Experiment gives Si3N4 (P63/m) a formation enthalpy of -828 kJ/mol (powder, 298.15 K, fluorine combustion calorimetry). We ran vdW-DF-C09 on β-trisilicon tetranitride (#176) (P63 before optimization) and found that its formation enthalpy is -1.41 eV per atom. When In₂BAlN₄ (#8) is calculated with GGA-PBE, the formation enthalpy is -0.21 eV per atom.